Ba$_{4}$CaCu$_{3}$O$_{8}$ in I4/mmm, tetragonal by r2SCAN -> volume 16.5 Å³/atom
AgPdMoCl6 in P21212 by r2SCAN+U+rVV10 -> volume 22.6 Å³/atom
SbC2H5Cl2 in P-1 by r2SCAN+rVV10 -> volume 13.9 Å³/atom
KBaRuO$_{4}$ in I4mm, tetragonal by r2SCAN -> volume 14.7 Å³/atom
RbNb2WRe3Te6 in Pm by r2SCAN -> volume 30.4 Å³/atom
NbV$_{2}$Cl$_{7}$ in C2/m, monoclinic by r2SCAN+U+rVV10 -> volume 22.7 Å³/atom
Cs$_{2}$LiYBi$_{2}$ in Ibam, orthorhombic by r2SCAN+rVV10 -> volume 40.8 Å³/atom
UO (uranium monoxide) in R$\bar{3}$m, rhombohedral, treated as non-magnetic by r2SCAN -> volume 13.8 Å³/atom [experimental value: UO (Fm-3m): volume 14.89 Å³/atom (diffraction)]